{"formula": "SrGeO3", "sg": "P21/c", "xc": "r2SCAN meta-GGA", "shear modulus G [GPa]": 32, "Young's modulus E [GPa]": 83}
{"formula": "Ba2CaRh", "sg": "C2/m", "xc": "r²SCAN+rVV10", "shear modulus G [GPa]": 6, "Young's modulus E [GPa]": 17}
{"formula": "Heusler Ni2MnSn", "sg": "Fm-3m", "xc": "r2SCAN meta-GGA", "shear modulus G [GPa]": 47, "Young's modulus E [GPa]": 128}
{"formula": "arsenopyrite (FeAsS)", "xc": "r²SCAN+rVV10", "shear modulus G [GPa]": 133, "Young's modulus E [GPa]": 312}
{"formula": "GdY3V4O16", "sg": "C222", "xc": "r²SCAN+U", "shear modulus G [GPa]": 52, "Young's modulus E [GPa]": 138}
{"formula": "Co5Ni", "sg": "P-62m", "xc": "r2SCAN meta-GGA", "shear modulus G [GPa]": 88, "Young's modulus E [GPa]": 234}
{"formula": "ZrW4O12", "sg": "P21/c", "xc": "r²SCAN+rVV10", "shear modulus G [GPa]": 81, "Young's modulus E [GPa]": 208}
{"formula": "Cd4SeS3", "sg": "Pmn21", "xc": "r²SCAN+rVV10", "shear modulus G [GPa]": 15, "Young's modulus E [GPa]": 42}
{"formula": "K2ThS3", "sg": "C2/m", "xc": "r²SCAN+rVV10", "shear modulus G [GPa]": 22, "Young's modulus E [GPa]": 55}
{"formula": "SrMg2P2", "sg": "P-3m1", "xc": "r²SCAN+rVV10", "shear modulus G [GPa]": 46, "Young's modulus E [GPa]": 109}
{"formula": "Hg6Sb5Br7", "sg": "Pa-3", "xc": "r²SCAN+rVV10", "shear modulus G [GPa]": 10, "Young's modulus E [GPa]": 29}
{"formula": "HfZr3C4", "sg": "R-3m", "xc": "r2SCAN meta-GGA", "shear modulus G [GPa]": 177, "Young's modulus E [GPa]": 424}
{"formula": "MgZnGe2As4", "sg": "I-4", "xc": "r²SCAN+rVV10", "shear modulus G [GPa]": 35, "Young's modulus E [GPa]": 89}
{"formula": "Ga(IO3)3", "sg": "P63", "xc": "r2SCAN meta-GGA", "shear modulus G [GPa]": 20, "Young's modulus E [GPa]": 52}
{"formula": "Y3GeN2", "sg": "P63/mmc", "xc": "r2SCAN meta-GGA", "shear modulus G [GPa]": 82, "Young's modulus E [GPa]": 202}
{"formula": "CuAlTeSe", "sg": "Cc", "xc": "r²SCAN+rVV10", "shear modulus G [GPa]": 29, "Young's modulus E [GPa]": 76}
{"formula": "Li11Mn13O32", "sg": "C2/m", "xc": "r²SCAN+U", "shear modulus G [GPa]": 68, "Young's modulus E [GPa]": 171}
{"formula": "Fe3GaSi2", "sg": "P6/mmm", "xc": "r2SCAN meta-GGA", "shear modulus G [GPa]": 98, "Young's modulus E [GPa]": 241}
{"formula": "Sr3Ta4O12", "sg": "Im-3m", "xc": "r2SCAN meta-GGA", "shear modulus G [GPa]": 109, "Young's modulus E [GPa]": 274}
{"formula": "YCo3B2", "sg": "P6/mmm", "xc": "r2SCAN meta-GGA", "shear modulus G [GPa]": 139, "Young's modulus E [GPa]": 340}
{"formula": "Ag2TiTe3", "sg": "C2/m", "xc": "r2SCAN meta-GGA", "shear modulus G [GPa]": 17, "Young's modulus E [GPa]": 45}
{"formula": "Mn3CoB4", "sg": "Pm", "xc": "r2SCAN meta-GGA", "shear modulus G [GPa]": 176, "Young's modulus E [GPa]": 430}
{"formula": "Ti5Tl", "sg": "R32", "xc": "r2SCAN meta-GGA", "shear modulus G [GPa]": 56, "Young's modulus E [GPa]": 145}
{"formula": "ferroelectric PbBi2Nb2O9", "xc": "r2SCAN meta-GGA", "shear modulus G [GPa]": 42, "Young's modulus E [GPa]": 104}
{"formula": "CaBi2", "sg": "Cmcm", "xc": "r²SCAN+rVV10", "shear modulus G [GPa]": 21, "Young's modulus E [GPa]": 55}
{"formula": "BaAs3", "sg": "C2/m", "xc": "r2SCAN meta-GGA", "shear modulus G [GPa]": 23, "Young's modulus E [GPa]": 58}
{"formula": "TiNb3Al2C2", "sg": "P3m1", "xc": "r2SCAN meta-GGA", "shear modulus G [GPa]": 122, "Young's modulus E [GPa]": 298}
{"formula": "rock-salt YS", "sg": "Fm-3m", "xc": "r2SCAN meta-GGA", "shear modulus G [GPa]": 49, "Young's modulus E [GPa]": 126, "experimental value": "shear modulus = 48.88 GPa (single crystal, isotropic average of ultrasonic single-crystal elastic constants), Young's modulus = 125.5 GPa (single crystal, isotropic average of ultrasonic single-crystal elastic constants)"}
{"formula": "LiCdBO3", "sg": "P-1", "xc": "r2SCAN meta-GGA", "shear modulus G [GPa]": 35, "Young's modulus E [GPa]": 92}
{"formula": "BaPt2", "sg": "Fd-3m", "xc": "r2SCAN meta-GGA", "shear modulus G [GPa]": 41, "Young's modulus E [GPa]": 110}
{"formula": "Ni2Te", "sg": "P4/nmm", "case": "non-spin-polarized", "xc": "r²SCAN+rVV10", "shear modulus G [GPa]": 41.1, "Young's modulus E [GPa]": 112}
{"formula": "monoclinic TaTe2", "sg": "C2/m", "xc": "r²SCAN+D4", "shear modulus G [GPa]": 24, "Young's modulus E [GPa]": 59}